Computed values

Formula, Symmetry, System, experiment, Functional, Remark, Result
CoPd2Ni, P4/mmm, -, -, MS0, doubtful: the cell isn't fully relaxed, total magnetic moment per atom 0.98 μB per atom
cinnabar-type mercury(II) selenide, -, +1.5% (112̄0) biaxial strain, unstrained HgSe (F-43m): band gap = 0.0 eV (zero-gap material), DD-r2SCANH, -, computed E_gap 1.67 eV
half-Heusler AuScSn, -, under uniaxial strain of -1% in the [001] direction, -, HSEsol, -, computed E_gap 0.25 eV
Ga₃In₃P₄Sb₂, Cm, -1.6% (001) biaxial strain, -, hybrid DFT (HSE06), -, computed minimum direct band gap 0.750 eV
InSbSe₂, R3m, keeping the AlInSe₂ lattice, -, hybrid DFT (HSE06), -, DOS within ~0.2 eV of EF 0.186 states/eV per atom; mean Fermi speed 8.323 10⁵ m/s
Si₇Sn, P4̄m2, +1.2% (001) biaxial strain, -, DFT-PBEsol, -, atomic volume 21.9 Å^3/atom
CuFr₂I₆Mo, Fm3̄m, -, -, PBE0, not the ground state, total magnetic moment per atom 0.30 μB per atom
C₄GeSi₅, I4̄m2, -, -, PET-MAD-S 1.6 (machine-learned potential), -, C44 108.0 GPa; VRH Poisson's ratio 0.257; empirical-model Hv 15.90 GPa; polycrystalline longitudinal sound velocity 9.419 km s⁻¹; S-wave velocity of the polycrystalline material 5.387 km s⁻¹; elastic-constant Debye temperature TD 779.5 K
Mg₄O₈SnZr, P2/m, -, -, DFT (r2SCAN), -, static εr 13.4
Cs2TeCl4I2, I4/mmm, at 4.5 GPa, -, TASK, -, computed E_gap 1.89 eV
Au₄V, C2/m, -, "Au4V (I4/m): ordered moment = 1 μB (for V, pulsed-field magnetization)", WC, -, DOS within ~0.4 eV of EF 0.753 states/eV per atom; largest on-site spin moment 2.007 μB
AsLi₆Sb, P6̄m2, superlattice with 1/1 periodicity, -, DFT-PBEsol, -, directionally averaged hole effective mass (harmonic mean) 0.408 mₑ; arithmetic mean of the Voigt and Reuss shear moduli 26.93 GPa; Young's modulus (Voigt–Reuss–Hill average) 63.34 GPa; maximum zone-centre vibrational frequency of the computational cell 461.5 cm^-1; VRH Poisson's ratio 0.176; polycrystalline longitudinal sound velocity 4.926 km s⁻¹
N₆Ta₂TiV₃, P3m1, -, -, hybrid DFT (HSE06), doubtful: it includes the strain energy of another functional's geometry, ΔEf -1.27 eV atom⁻¹
AlMoV₄, P4/mmm, at 4 gigapascals, -, HISS, -, atomic volume 13.4 Å^3/atom
Cu₄Ni, I4/m, -, -, AM05, -, atomic volume 11.1 Å^3/atom
AlHO₃Sr₂, I4mm, -, -, DFT-PBEsol, -, directionally averaged hole effective mass (harmonic mean) 1.228 mₑ; arithmetic mean of the Voigt and Reuss shear moduli 65.24 GPa; Young's modulus (Voigt–Reuss–Hill average) 161.9 GPa; C11 201.3 GPa; C12 81.78 GPa
bismuth(III) fluoride, Cmcm, -, "BiF3 (Fm-3m): volume = 12.09 Å³/atom (295 K, diffraction)", HSE06+D3, -, atomic volume 13.7 Å^3/atom
monoclinic nickel tungsten oxide, -, +1% (001) biaxial strain, unstrained NiWO4 (P2/c): volume = 10.65 Å³/atom (diffraction), DFT-PBEsol, not the ground state, atomic volume 10.5 Å^3/atom
Fe5W3, R32, -, -, DFT (r2SCAN), -, ΔEf 0.24 eV atom⁻¹
Ca₂LaNbO₆, R3, at 4 gigapascals, -, hybrid DFT (HSE06), -, computed minimum direct band gap 5.416 eV
Hf2Sn2O, P-3m1, -, -, HISS, -, atomic volume 19.8 Å^3/atom
As₂CaCu₂La, P3̄m1, -, -, DFT-PBEsol, -, ΔEf -0.89 eV atom⁻¹
Ti2HfRh3, P4/mmm, -, -, DFT (r2SCAN), -, DOS within ~0.2 eV of EF 0.834 states/eV per atom; intraband plasma frequency ωp (isotropic average) 3.798 eV; ab-plane unscreened plasma frequency 4.242 eV; unscreened plasma frequency along c 2.699 eV; orientation-averaged ρλ product 12.60 10⁻¹⁶ Ω m²; ab-plane ρ × λ 10.51 10⁻¹⁶ Ω m²
LiRuSiTa, F4̄3m, -, -, MS2, -, computed E_gap 0.53 eV